crystal & space group & system & theory & result & measured \\
\hline
LiAu3Hf2 & P4mm & using the Hf2Au3Cu cell parameters & DFT (LDA) & density of states within about 0.2 eV of the Fermi energy 0.502 states/eV per atom & - \\
BaGa2Te4 & Cccm & - & DFT-PBEsol & polycrystalline transverse sound velocity 1.590 km/s; Debye temperature (elastic) 162.4 K & - \\
ZnCdSe2 & P3m1 & - & hybrid DFT (HSE06) & calculated minimum direct energy gap 1.678 eV & ZnCdSe2 (alloy, F-43m): band gap 2.1 eV (experimental value quoted from Adachi's 2009 compilation) \\
SnIn2S & I-42d & - & PBEsol+D3 & cell volume per atom 29.6 Å3/atom & - \\